Computed values

Q: What does r2SCAN+SOC give for Ba2Sb (space group I4/mmm)?
A: The volume is 43.7 Å³/atom.

Task: estimate the BLYP result for Ba3HfO9SnZr (space group P3m1, No. 156).
Answer: volume 15.5 Å³/atom

Q: What does r²SCAN give for the La-Pd-Zn compound La2PdZn2 (space group C2/m, No. 12)?
A: The volume is 22.8 Å³/atom.

Q: What does PET-MAD-S 1.6 (machine-learned potential) give for the Cu-Au-Zn compound Cu3AuZn4 (space group P4/mmm, No. 123)?
A: The volume is 13.3 Å³/atom.

Q: What does MACE-MPA-0 (machine-learned potential) give for ordered HfGe0.5Si0.5O4 (space group Cmm2, No. 35)?
A: The volume is 10.6 Å³/atom.

Task: estimate the DFT-LDA result for CdBeZn2S4 (cadmium beryllium zinc sulfide) (space group P3m1, No. 156).
Answer: volume 18.5 Å³/atom

Task: estimate the AM05 result for LaYCo (space group Immm).
Answer: volume 24.7 Å³/atom

Experiment gives In2O3 (R-3c) a volume of 12.61 Å³/atom (diffraction).
Task: estimate the DFT-LDA result for corundum-type In2O3 (space group R-3c, No. 167).
Answer: volume 12.6 Å³/atom

Q: What does r²SCAN give for CaScSb (space group I4/mmm)?
A: The volume is 27.7 Å³/atom.

Q: What does DFT-LDA give for the Ag-Cu-Sn compound AgCuSn2 (space group P4/mmm, No. 123)?
A: The volume is 19.0 Å³/atom.

Task: estimate the DFT-LDA result for Ag2AsBiO6 (space group C2, No. 5) (-1.2% strain applied along the [100] axis).
Answer: volume 13.2 Å³/atom

Task: estimate the r2SCAN+SOC result for ordered In0.5Ga0.5P0.75As0.25 (space group Cmm2, No. 35).
Answer: volume 23.5 Å³/atom